| formula | symmetry | experimental value | theory | remark | result |
|---|---|---|---|---|---|
| Ni | Fm-3m | ordered moment 0.6 μB (for Ni, reduced to saturation at 0 K) | r2SCANh | - | spin moment at the Ni site 0.91 μB |
| scheelite LiYF4 | - | optical gap 10.5 eV (host band transition energy) | r2SCAN+D3 | - | calculated direct gap Eg^dir 9.03 eV |
| orthorhombic GeS | - | volume 20.54 Å³/atom (diffraction) | revTPSS | - | volume per atom 20.2 Å^3/atom |
| CuB2O4 | I-42d | - | DFT-PBEsol | in its own antiferromagnetic order | net magnetization 0.00 Bohr magnetons per atom |